Formula & Space group & Case & Theory & Remark & Result & lab value \\
\hline
Ag2Cu2Al & R3m & +2.4% uniaxial strain along [0001] & PBEsol & doubtful: the k-mesh, or the interpolation on it, may be too coarse & density of states within about 0.2 eV of the Fermi level 0.288 states/eV per atom & - \\
NiCoO2 & R-3m & - & LAK & doubtful & density of states within about 0.2 eV of the Fermi level 0.194 states/eV per atom; mean Fermi velocity 4.276 10⁵ m/s & - \\
InZr2C MAX phase & - & - & LDA & - & density of states within about 0.2 eV of the Fermi level 0.296 states/eV per atom & - \\
ordered Nb0.5Ta0.5W & No. 35 & - & WC & - & density of states within about 0.2 eV of the Fermi level 0.644 states/eV per atom; mean Fermi velocity 5.958 10⁵ m/s & - \\
ZrC & Fm-3m & on the lattice of TaC & PBE & - & density of states within about 0.2 eV of the Fermi level 0.137 states/eV per atom; shear modulus (Hill average) 223.0 GPa; Young's modulus (Hill average) 561.0 GPa; elastic constant C11 818.0 GPa; elastic constant C12 169.9 GPa; elastic constant C44 173.0 GPa & unstrained ZrC (Fm-3m): shear modulus = 162 GPa, C11 = 470 GPa (roughly, at room temperature, from phonon dispersion curves), C12 = 100 GPa (roughly, at room temperature, from phonon dispersion curves), C44 = 160 GPa (roughly, at room temperature, from phonon dispersion curves); unstrained ZrC (cubic, Fm-3m): Young's modulus = 407 GPa (polycrystal, 293 K) \\
PtCu4Co3 & No. 156 & - & r2SCAN & - & density of states within about 0.2 eV of the Fermi level 0.463 states/eV per atom; spin polarisation near the Fermi level -39.74 %; largest spin moment on one atom 2.027 μB & - \\
Nb2TaC3 & No. 71 & -0.75% [001] uniaxial strain & r2SCAN & - & density of states within about 0.2 eV of the Fermi level 0.320 states/eV per atom; energy relative to the unstrained cell 0.986 meV/atom; uniaxial stress, positive in tension -3.833 GPa & - \\
ordered W0.5Mo0.5Se3 & No. 123 & - & r2SCAN & - & density of states within about 0.2 eV of the Fermi level 0.714 states/eV per atom & - \\